First-principles data

Formula  Symmetry  System  Method  Remark  Result  experimental value
PdCo2Fe  No. 47  -  r2SCAN meta-GGA  -  D(E) averaged from about 0.2 eV below to about 0.2 eV above EF 0.855 states/eV per atom; average vF 3.209 10⁵ m/s; electron spin polarization in an energy window around EF -68.16 %; largest local magnetic moment (spin contribution) 2.867 Bohr magnetons  -
PtInSn  F-43m  +1.2% uniaxial strain along [001]  r2SCAN meta-GGA  -  D(E) averaged from about 0.2 eV below to about 0.2 eV above EF 0.305 states/eV per atom; average vF 10.96 10⁵ m/s  -
niobium(IV) carbide  No. 187  -  SCAN  -  D(E) averaged from about 0.2 eV below to about 0.2 eV above EF 0.763 states/eV per atom; average vF 3.869 10⁵ m/s  -
TiMoSe4  P-6m2  +1.5% shear strain between [0001] and [11-20]  GFN1-xTB (tight binding)  doubtful: it relaxed to a cell whose proportions differ from the given one's by over 8%  D(E) averaged from about 0.2 eV below to about 0.2 eV above EF 0.322 states/eV per atom; strain-induced change in total energy -0.041 meV/atom; σ_shear -0.053 GPa  -
1T-FeCl2  P-3m1  -  rev-vdW-DF2  -  D(E) averaged from about 0.2 eV below to about 0.2 eV above EF 0.805 states/eV per atom; average vF 1.482 10⁵ m/s; electron spin polarization in an energy window around EF -100 %; largest local magnetic moment (spin contribution) 3.498 Bohr magnetons  FeCl2 (hexagonal, R-3m): ordered moment = 4.4 μB (for Fe, neutron diffraction)
V2SnCGe2  No. 156  -  r²SCAN+rVV10  -  D(E) averaged from about 0.2 eV below to about 0.2 eV above EF 0.671 states/eV per atom  -
WC-type zirconium monosulfide  -  -  DFT (PBE)  doubtful  D(E) averaged from about 0.2 eV below to about 0.2 eV above EF 0.119 states/eV per atom  -
Nb2CaBaO6  No. 123  [001]–[110] shear strain: +5.4%  r2SCAN meta-GGA  -  D(E) averaged from about 0.2 eV below to about 0.2 eV above EF 0.245 states/eV per atom; strain-induced change in total energy 7.535 meV/atom; σ_shear 3.393 GPa  -
AlB3N2As2  Pmm2  on the lattice of AlB3N2P2  DFT (PBEsol)  doubtful: this method may have relaxed the cell to another structure than the given one  D(E) averaged from about 0.2 eV below to about 0.2 eV above EF 0.291 states/eV per atom  -
Cu5Ni2  No. 12  biaxially strained by -1% in the (001) plane  DFT (PBE)  -  D(E) averaged from about 0.2 eV below to about 0.2 eV above EF 0.589 states/eV per atom; strain-induced change in total energy 1.765 meV/atom; avg. in-plane stress (+ = tension) -2.307 GPa  -
MoHfN2  No. 164  +2.25% [1-100] uniaxial strain, lateral dimensions fixed  SCAN  -  D(E) averaged from about 0.2 eV below to about 0.2 eV above EF 0.337 states/eV per atom  -
ferrous fluoride  No. 136  -  DFT (PBEsol)  not the ground state  D(E) averaged from about 0.2 eV below to about 0.2 eV above EF 0.525 states/eV per atom; electron spin polarization in an energy window around EF -100 %; largest local magnetic moment (spin contribution) 3.413 Bohr magnetons  ordered moment = 4.05 μB (rutile, powder, for Fe, neutron diffraction)
Ti2P4Te  P-6m2  on the lattice of Ti2P4Se  DFT-LDA  -  D(E) averaged from about 0.2 eV below to about 0.2 eV above EF 0.509 states/eV per atom  -
ZnPtTaTi  No. 99  -  DFT (PBEsol)  -  D(E) averaged from about 0.2 eV below to about 0.2 eV above EF 0.960 states/eV per atom; average vF 3.536 10⁵ m/s  -
Ta2HfN3  No. 164  -  DFT (PBEsol)  -  D(E) averaged from about 0.2 eV below to about 0.2 eV above EF 0.368 states/eV per atom  -
PtPdNi2Si4  Pm  +2.4% biaxial strain in the (010) plane  DFT (PBE)  -  D(E) averaged from about 0.2 eV below to about 0.2 eV above EF 0.305 states/eV per atom  -
SnInNi2  No. 225  -  DFT (PBEsol)  -  D(E) averaged from about 0.2 eV below to about 0.2 eV above EF 0.342 states/eV per atom; average vF 7.701 10⁵ m/s  -
SnMoSe4  No. 10  -  DFT-LDA  -  D(E) averaged from about 0.2 eV below to about 0.2 eV above EF 0.553 states/eV per atom; arithmetic mean of the Voigt and Reuss shear moduli 27.78 GPa; Hill-averaged Young's modulus 70.27 GPa  -
PdCa2O2Cl2  No. 139  -  DFT (PBE)  doubtful  D(E) averaged from about 0.2 eV below to about 0.2 eV above EF 0.267 states/eV per atom  -
Pb5C3Ge2  No. 160  -  rSCAN  -  D(E) averaged from about 0.2 eV below to about 0.2 eV above EF 0.238 states/eV per atom  -
MoHfC  No. 156  -  DFT (PBEsol)  -  D(E) averaged from about 0.2 eV below to about 0.2 eV above EF 0.674 states/eV per atom; average vF 2.195 10⁵ m/s; intraband plasma frequency ωp (isotropic average) 2.455 eV; intraband plasma frequency ωp (E ∥ ab) 2.550 eV; bare c-axis plasma frequency ωp,c 2.253 eV; ρ × λ (directional average) 18.38 10⁻¹⁶ Ω m²  -
ZrTiSi2  P21/m  +3% biaxial strain in the (100) plane, other dimensions held  DFT (PBE)  -  D(E) averaged from about 0.2 eV below to about 0.2 eV above EF 0.321 states/eV per atom; strain-induced change in total energy 29.20 meV/atom; avg. in-plane stress (+ = tension) 8.732 GPa  -
TiWSe2Te2  No. 187  -  PBE+D3(BJ)  -  D(E) averaged from about 0.2 eV below to about 0.2 eV above EF 0.494 states/eV per atom  -
ReWV2Zr2  No. 12  [010]–[100] shear strain: +4.5%  PW91  -  D(E) averaged from about 0.2 eV below to about 0.2 eV above EF 0.795 states/eV per atom  -
NbWCN  No. 119  -  DFT (PBEsol)  -  D(E) averaged from about 0.2 eV below to about 0.2 eV above EF 0.503 states/eV per atom  -
RuBiO3  No. 161  -  DFT (PBE)  -  D(E) averaged from about 0.2 eV below to about 0.2 eV above EF 0.696 states/eV per atom  -
Sc2PCl  No. 69  at 9 GPa  LDA (VWN)  -  D(E) averaged from about 0.2 eV below to about 0.2 eV above EF 0.606 states/eV per atom  -
GdYSi4  I-4m2  +3.38% shear strain between [001] and [100]  r²SCAN+rVV10  -  D(E) averaged from about 0.2 eV below to about 0.2 eV above EF 0.389 states/eV per atom; electron spin polarization in an energy window around EF -1.06 %; largest local magnetic moment (spin contribution) 6.791 Bohr magnetons  -
Sn2Ag3Ni3  No. 99  -  r2SCAN meta-GGA  -  D(E) averaged from about 0.2 eV below to about 0.2 eV above EF 0.537 states/eV per atom  -
Au3Co3Fe2  No. 47  at 16 GPa  DFT (PBEsol)  -  D(E) averaged from about 0.2 eV below to about 0.2 eV above EF 0.790 states/eV per atom; electron spin polarization in an energy window around EF -61.83 %; largest local magnetic moment (spin contribution) 2.835 Bohr magnetons  -
Ga2Zr3  No. 127  [100]–[001] shear strain: +3%  r2SCAN meta-GGA  -  D(E) averaged from about 0.2 eV below to about 0.2 eV above EF 1.049 states/eV per atom; strain-induced change in total energy 5.055 meV/atom; σ_shear 2.725 GPa  -
BaCaCu2Si2  Pmm2  on the lattice of BaCaAu2Si2  RPBE  -  D(E) averaged from about 0.2 eV below to about 0.2 eV above EF 0.650 states/eV per atom  -